DFT results

C2H6Hg2O6S2 [C2/c, monoclinic], at 6 gigapascals
functional: r2SCAN+D3(BJ)
lattice constant a: 14.08 Å
lattice constant b: 7.738 Å
lattice constant c: 8.449 Å
density: 5.290 g/cm³
mean distance to the nearest neighbour: 1.387 Å
change in volume: -16.40 %

Hg6TeS3Se2, atomically thin sheet, strained +2.4% along both in-plane axes
functional: DFT-PBEsol
remark: doubtful
ionization potential: 5.4 eV

Cr3V2 [I4/mmm, tetragonal], biaxially strained by -3% in the (001) plane
functional: r2SCAN-L
volume: 12 Å³ per atom

Ag2Au4Y [I4/mmm, tetragonal], biaxially strained by +2% in the (001) plane
functional: DFT-PBEsol
volume: 19 Å³ per atom

N [P2_1, monoclinic], at 1 gigapascals
functional: PBEsol+D3(BJ)
calculated smallest direct gap: 7.010 eV
lab value: N2 (Pa-3): optical gap 8.5 eV (film, 6 K, VUV absorption)

InSc4YN6 [P2/m, monoclinic], cell parameters taken from YSc4GaN6
functional: DFT-PBEsol
calculated band gap: 0.4 eV

AlScCl6, atomically thin sheet, strained +1.5% along both in-plane axes
functional: SCAN
ionization potential: 8.5 eV

Sn4PdRhBa2 [Amm2, orthorhombic]
functional: DFT-PBEsol
formation energy: -0.7 eV per atom